DFT results

compound & space group & system & measured & theory & remark & result \\
\hline
Na$_2$TlNbO$_4$(100) surface & I$\bar{4}$2m & film 11.8 angstroms in thickness & - & HSE06 hybrid DFT & - & electron affinity χ 3.05 eV \\
MgZnSi$_2$O$_6$(001) surface & C2/c & film 9.9 angstroms in thickness & - & DFT (PBEsol) & - & calculated energy band gap 2.43 eV \\
NbNiSi & P4/nmm & - & - & MACE-MPA-0 (machine-learned potential) & - & C$_{44}$ 105.1 GPa; Voigt-Reuss-Hill Poisson ratio ν$_{VRH}$ 0.298; polycrystalline P-wave velocity 6.828 km s⁻¹; transverse wave speed c$_T$ in a polycrystalline solid 3.662 km s⁻¹; elastic Debye temperature θ$_D$ 508.2 K \\
CaPt$_3$Al$_2$ & P6/mmm & - & - & TPSS & doubtful & electronic DOS in a window of about ±0.4 eV centered on the Fermi energy 0.262 states/eV per atom \\
Y$_4$Co$_4$InGa & C2 & - & - & r2SCAN meta-GGA & - & volume 19.2 Å3/atom \\
LaCoPdSb$_2$ & Cmme & Fe$_{\mathrm{Co}}$, 1 out of 6 & - & r2SCAN meta-GGA & - & a-axis lattice constant 6.440 Å; length of lattice vector b 6.458 Å; c-axis lattice parameter 10.13 Å; ⟨d⟩ from the doped site to its 5 NNs 2.522 Å; ΔV/V (per-atom volumes) 0.126 % \\
CaMgGe(100) surface & Pnma & film 11.1 angstroms in thickness & - & r2SCAN meta-GGA & - & calculated smallest direct gap 0.354 eV \\
Cu$_2$InBi$_2$Se$_2$O$_4$ & I4/mmm & Sn$_{\mathrm{In}}$, 1 out of 4 & - & PET-OMat-S (machine-learned potential) & doubtful: it includes the strain energy of another functional's geometry & substitutional energy 0.23 eV \\
In$_2$Al$_6$As$_6$BiSb & Cm & - & - & PET-MAD-S 1.6+D3(BJ) (machine-learned potential) & - & polycrystalline shear modulus in the Voigt-Reuss-Hill approximation 30.70 GPa; Young's modulus (Voigt–Reuss–Hill average) 78.93 GPa; maximum phonon frequency at Γ (simulation cell) 372.2 cm^-1; ΔH$_{mix}$ relative to InAl$_3$As$_3$Sb (P3m1) and InAl$_3$As$_3$Bi (P3m1) 0.319 meV per atom; Voigt-Reuss-Hill Poisson ratio ν$_{VRH}$ 0.285; polycrystalline P-wave velocity 4.657 km s⁻¹ \\
Fe2NiPt4In & Fmmm & - & - & HSE06 hybrid DFT & - & net spin moment 1.09 μB per atom \\
La$_2$Pd$_5$P$_2$ & P4/mmm & neutral C$_{\mathrm{i}}$, 36-atom simulation cell & - & optB88-vdW & - & electronic DOS in a window of about ±0.4 eV centered on the Fermi energy 0.347 states/eV per atom \\
Mg$_2$PdSn$_2$ & I4$_1$/amd & - & - & r2SCAN+rVV10 & - & electronic DOS in a window of about ±0.2 eV centered on the Fermi energy 0.200 states/eV per atom \\
Hf$_6$CuTe$_2$(10$\bar{1}$0) surface & P$\bar{6}$2m & film 13.0 angstroms in thickness & - & r2SCAN+D3(BJ)-ATM & - & electronic DOS in a window of about ±0.2 eV centered on the Fermi energy 0.941 states/eV per atom \\
CaPtSb & Pnma & Bi$_{\mathrm{Sb}}$, 1 out of 8 & - & optB86b-vdW & doubtful: it includes the strain energy of another functional's geometry & substitutional energy 0.62 eV \\
molybdenum monoboride & - & (100) slab, ~8 Å thick, outermost Mo replaced by W & - & vdW-DF3-opt2 & - & work function Φ 5.04 eV \\
Ca2AlCrF10 & P-1 & - & - & SevenNet-0+D3(BJ) (machine-learned potential) & - & bulk modulus B$_0$ 53 GPa \\
Rh4CoNi4 & I4/mmm & (100) surface, 7.6 Å film & - & DFT (PBEsol) & doubtful & electronic DOS in a window of about ±0.2 eV centered on the Fermi energy 1.629 states/eV per atom; highest spin magnetic moment among all atomic sites 1.840 μB \\
Zn2GeSiN4 & I-42m & neutral Si vacancy, 40-atom cell & - & DFT (PBEsol) & - & cell spin magnetic moment 3.998 μB; highest spin magnetic moment among all atomic sites 0.487 μB \\
PtPdNi$_3$ & C2/m & - & - & DFT-LDA & - & electronic DOS in a window of about ±0.4 eV centered on the Fermi energy 1.604 states/eV per atom; near-E$_F$ spin polarization -48.77 %; highest spin magnetic moment among all atomic sites 0.728 μB \\
Cu$_2$SiS$_3$(010) surface & Imm2 & film 10.8 angstroms in thickness & bulk Cu2SiS3 (Cc): band gap 2.56 eV (powder) & DFT-LDA & - & calculated smallest direct gap 0.425 eV \\
Ti$_2$Ir$_2$NiCuAl$_2$ & P$\bar{4}$m2 & neutral Ir$_{\mathrm{Ti}}$, 32-atom simulation cell & - & r2SCAN+rVV10 & - & electronic DOS in a window of about ±0.4 eV centered on the Fermi energy 0.574 states/eV per atom \\
Sr5Ag2In & Fmmm & Ba substituting for Sr (9-fold site), 1 in 20 & - & DFT (PBEsol) & - & substitutional energy 0.10 eV \\
Fe$_5$PtPdNi$_3$(010) surface & Amm2 & film 3.6 angstroms in thickness & - & SOGGA & - & electronic DOS in a window of about ±0.2 eV centered on the Fermi energy 0.958 states/eV per atom; highest spin magnetic moment among all atomic sites 2.992 μB \\
Sc$_5$Rh$_4$Sn & P4/mmm & - & - & HSE06 hybrid DFT & doubtful: it includes the strain energy of another functional's geometry & formation energy from the elements -1.12 eV per atom \\
NaScS$_2$ & R$\bar{3}$m & - & - & SevenNet-l3i5 (machine-learned potential) & - & volume 20.4 Å3/atom \\
Mn$_2$FeGa(110) surface & Fm$\bar{3}$m & film 4.1 angstroms in thickness & - & DFT-LDA & - & net spin moment 2.22 μB per atom \\
In$_3$GaAl$_2$Sb$_6$ & P2 & Si$_{\mathrm{Al}}$, 1 out of 4 & - & DFT (PBEsol) & - & calculated HOMO-LUMO energy gap ΔE$_{HL}$ 0.000 eV \\
V$_3$Fe & Pm$\bar{3}$n & - & - & HSE12s & - & electronic DOS in a window of about ±0.4 eV centered on the Fermi energy 0.558 states/eV per atom \\
URh2Ge2 & P4/nmm & (100) surface, 4.1 Å film & bulk URh2Ge2 (phase not stated): band gap 0 eV (a metal, no gap) & HSE03 & not the ground state & calculated energy band gap 0.00 eV \\
Sr$_2$Bi$_2$O$_2$Se$_3$(010) surface & C2/m & film 4.1 angstroms in thickness & - & r2SCAN meta-GGA & - & mean distance to the closest neighbouring atom 2.333 Å; film thickness t from the outermost nuclear positions 2.543 Å; smallest interatomic separation 2.080 Å \\
Ti3WRu4 & R-3m & neutral Ru vacancy (next to 7 Ti and 1 W), 32-atom cell, from the pure elements & - & optB88-vdW & doubtful: it includes the strain energy of another functional's geometry & defect formation energy 1.53 eV \\
Ge$_7$Si & Pm & neutral Ge$_{\mathrm{i}}$, germanium-rich, 64 atoms/cell & - & DFT-LDA & doubtful: it includes the strain energy of another functional's geometry & defect formation energy 2.62 eV \\